Simulation summary

Crystal & Space group & Case & Theory & Remark & Result & measured \\
\hline
(100)-oriented TaAsO$_5$ surface & P4/n & 13.3 Å thick film & r2SCAN+D3(BJ) & - & E$_{surf}$ 1.39 J m⁻² & - \\
Sc5SeS5 & C2/m & (100) surface, 5.5 Å film & LDA & doubtful: it includes the strain energy of another functional's geometry & E$_{surf}$ 1.85 J m⁻² & - \\
(100)-oriented Tl$_4$InBr$_5$ surface & I4/m & 5.2 Å thick film & LDA & - & calculated direct gap E$_g$,dir 2.389 eV & - \\
(110)-oriented YbHg surface & Pm$\bar{3}$m & 13.0 Å thick film & r2SCAN & - & E$_{surf}$ 0.85 J m⁻² & - \\
Cu$_3$In$_2$ & P$\bar{3}$m1 & - & LDA & doubtful: it includes the strain energy of another functional's geometry & formation energy 0.01 eV per atom & - \\
(100)-oriented BaMnAs$_2$O$_8$ surface & C2/m & 8.1 Å thick film & r2SCAN & not the ground state & E$_{vac}$ − E$_{CBM}$ 5.99 eV & - \\
FePd$_2$Ni$_5$ & Pbam & neutral antisite Fe on the Ni sublattice (site 3 of 3), relative to the pure elements, supercell of 32 atoms & PBEsol & - & defect formation energy -0.04 eV & - \\
Cu5NiSe8 & F-43m & - & PET-OMat-S (machine-learned potential) & - & atomic volume 19.2 A^3/atom & - \\
CuMn$_2$InSe$_4$ & I$\bar{4}$2m & neutral O interstitial, 32-atom supercell & r2SCAN & - & total magnetic moment per cell 0.000 μB; largest atomic spin magnetic moment 4.259 μB & - \\
germanium (Ge) & P4$_3$2$_1$2 & substitutional Ni impurity (site 1 of 2), 1-in-48 replacement & LDA & - & calculated occupied-unoccupied gap 0.000 eV & - \\
AuInN2Ti4 & P-6m2 & - & r2SCAN & - & D(E) averaged from about 0.4 eV below to about 0.4 eV above E$_F$ 0.495 states/eV per atom & - \\
Li$_2$PdSb & F$\bar{4}$3m & neutral antisite Pd on the Li sublattice (next to 4 Li and 4 Pd), 32-atom supercell & WC & - & D(E) averaged from about 0.4 eV below to about 0.4 eV above E$_F$ 0.334 states/eV per atom & - \\
HfZrAl & P6$_3$/mmc & - & PBEsol & - & bulk modulus K 114 GPa & - \\
Li$_2$TeI$_6$ & - & Sb-for-Te substitution in a sheet, 1-in-7 replacement & HISS & - & ionization potential (IP) 6.76 eV & - \\
Ni2SiO4 & Fd-3m & W substituting for Ni, 12.5% W & BEEF-vdW & doubtful: the moment doesn't fit the electron count, so bands are partly filled on this k-mesh & calculated largest eigenvalue gap in the neighborhood of the Fermi level 0.451 eV; calculated occupied-unoccupied gap 0.000 eV & - \\
ScZrCu4Ga2 & P-6m2 & (11-20) surface, 4.2 Å film & r2SCAN & - & work function Φ 4.19 eV & - \\
(010)-oriented beta-sodium gallate surface & - & 3.6 Å thick film & HSE06 & - & E$_{vac}$ − E$_{CBM}$ 2.60 eV & - \\
(10$\bar{1}$0)-oriented Cs$_4$BeP$_2$ surface & R$\bar{3}$m & 8.6 Å thick film & LDA & - & E$_{vac}$ − E$_{CBM}$ 1.53 eV & - \\
ordered CaPb$_2$Te$_{1.5}$Se$_{1.5}$ & Pmmm & - & LAK & - & optical absorption threshold at 10 per micron 2.175 eV; R(589 nm) 41.12 %; real part of the complex refractive index at 589 nm 4.552; imaginary part of the refractive index at 589 nm 0.319; real part of the complex refractive index at 193 nm 0.835; imaginary part of the refractive index at 193 nm 1.750 & - \\
(100)-oriented Rb$_2$AgPS$_4$ surface & P$\bar{1}$ & 11.5 Å thick film & PBEsol & - & calculated direct gap E$_g$,dir 2.258 eV & bulk Rb2AgPS4 (P-1): band gap 2.6 eV (298 K, diffuse reflectance) \\
CaRhBi & Pnma & - & r2SCAN & - & lattice parameter a 7.405 Å; lattice parameter b 4.708 Å; lattice parameter c 7.953 Å; crystallographic density D$_x$ 8.433 g/cm³; avg. NN distance r$_{NN}$ 2.863 Å; smallest interatomic separation 2.732 Å & - \\
Au3Cu7 & C2/m & - & r2SCAN & - & D(E) averaged from about 0.2 eV below to about 0.2 eV above E$_F$ 0.271 states/eV per atom & - \\
CaGe$_2$O$_5$ & P$\bar{1}$ & Ag-for-Ge substitution (site 3 of 3), 1-in-8 replacement & PBEsol+D3(BJ) & doubtful & calculated largest eigenvalue gap in the neighborhood of the Fermi level 1.078 eV & - \\
Cu$_2$In & Fd$\bar{3}$m & Cd-for-In substitution, 1-in-8 replacement & r2SCAN & - & lattice parameter a 7.050 Å; average distance from the dopant site to its 16 nearest neighbors 2.946 Å; per-atom volume change ΔV/V$_0$ -0.285 % & - \\